Within DFT (LDA), Al2 Hf1 O6 Pb1 (Imm2) is found to have a mean atomic volume of 10.2 Å3/atom.

ordered Ge0.375Si0.625 (P3m1) (-1% biaxial strain in the (0001) plane) was studied in PBE+rVV10L, where its mean atomic volume equals 21.1 Å3/atom.

Within MACE-MPA-0+D3(BJ) (machine-learned potential), ordered In0.5Ga0.5N (P3m1) is found to have a mean atomic volume of 13.5 Å3/atom.

Within DFT-PBE, B2 TiCu is found to have a mean atomic volume of 14.7 Å3/atom. Measurements on TiCu (P4/mmm) find a volume of 14.08 Å³/atom (diffraction).

Within PET-MAD-S 1.6+D3(BJ) (machine-learned potential), Cd1 O2 Sn1 (Pm) is found to have a mean atomic volume of 16.6 Å3/atom.

Within DFT-PBEsol, D022 TaPd3 (I4/mmm) is found to have a mean atomic volume of 14.9 Å3/atom. As measured, it has a volume of 15.01 Å³/atom (diffraction).

Pb3F5I (Cmc21) was studied in DFT (r2SCAN), where its mean atomic volume equals 20.3 Å3/atom.

Within DFT-PBE, Er3 Ga1 Ni1 S7 (P63) is found to have a mean atomic volume of 20.0 Å3/atom.

Within r2SCAN+rVV10, rock salt germanium carbide (Fm-3m) is found to have a mean atomic volume of 10.2 Å3/atom.

Al2 Ca1 O6 Zr1 (P4/mmm) was studied in MACE-MPA-0+D3(BJ) (machine-learned potential), where its mean atomic volume equals 9.8 Å3/atom.

ordered Ga0.5Sc0.5N (P3m1) was studied in revPBE, where its mean atomic volume equals 13.4 Å3/atom.

Within DFT-PBE, CuIn2SbS2 (I-4m2) is found to have a mean atomic volume of 26.3 Å3/atom.

Within SevenNet-0 (machine-learned potential), LiAu6Cd (P4/mmm) is found to have a mean atomic volume of 17.8 Å3/atom.

CdMgW2O8 (P2) was studied in SevenNet-0 (machine-learned potential), where its mean atomic volume equals 12.4 Å3/atom.

Within DFT-PBE, ordered AgCl0.5Br0.5 (P4/nmm) is found to have a mean atomic volume of 23.6 Å3/atom.

C2 N4 Ti3 V3 (C2/m) (-2.4% biaxial strain in the (001) plane) was studied in PET-OMat-S (machine-learned potential), where its mean atomic volume equals 9.1 Å3/atom.

Within SevenNet-l3i5+D3(BJ) (machine-learned potential), Al1 Ga1 In2 O6 (P-6m2) is found to have a mean atomic volume of 11.4 Å3/atom.

Within DFT-PBE, C3 Ge1 Si4 (P-43m) (+1% uniaxial strain along [111]) is found to have a mean atomic volume of 13.0 Å3/atom.

Within DFT-PBEsol, Al4 As2 P1 Sb1 (Pmm2) (+3% biaxial strain in the (001) plane) is found to have a mean atomic volume of 24.3 Å3/atom.

Within PET-OMAD-S+D3(BJ) (machine-learned potential), Hf2 O8 Ti1 Zr1 (C2/m) is found to have a mean atomic volume of 11.8 Å3/atom.

Ag1 Cr3 O12 V4 (P1) was studied in PBE+U, where its mean atomic volume equals 10.4 Å3/atom.

rock salt lanthanum monosulphide was studied in DFT-PBEsol, where its mean atomic volume equals 24.5 Å3/atom. In the lab, LaS (Fm-3m) shows a volume of 24.24 Å³/atom (diffraction).

Within DFT-PBEsol, bcc Fe (Im-3m) (+3% biaxial strain in the (001) plane) is found to have a mean atomic volume of 11.3 Å3/atom. In experiments on unstrained Fe (Im-3m), the volume is 11.78 Å³/atom (diffraction).

MgLaLuO4 (I4mm) (at 6 GPa) was studied in DFT-PBEsol, where its mean atomic volume equals 12.0 Å3/atom.